Benchmark for Sr3CdIrO6 (R-3c)

### Lattice constant c
| source | value | notes |
|---|---|---|
| experiment | 11.604 Å | powder |
| DFT (LDA) | 11.58 Å | calculated |

### Lattice constant a
| source | value | notes |
|---|---|---|
| experiment | 9.657 Å | powder |
| DFT (LDA) | 9.409 Å | calculated |